Computed values

1. Co3 Ni3 Pt2 in P-4m2, -1.6% biaxial strain in the (001) plane: rSCAN (remark: doubtful) volume 11.8 Å³ per atom
2. Ag3 Cu3 Sn2 in Pmm2: DFT-LDA (remark: doubtful: it includes the strain energy of another functional's geometry) formation energy 0.07 eV per atom
3. Ba2 O6 Sn1 Ti1 in P4/mmm, -1.5% biaxial strain in the (001) plane: DFT (PBE) calculated smallest direct gap 2.737 eV
4. Ni6MnO8 in R-3m, +1% biaxial strain in the (0001) plane: DFT (PBE) volume 9.8 Å³ per atom [experiment: unstrained Ni6MnO8 (Fm-3m): volume 9.60 Å³/atom (diffraction)]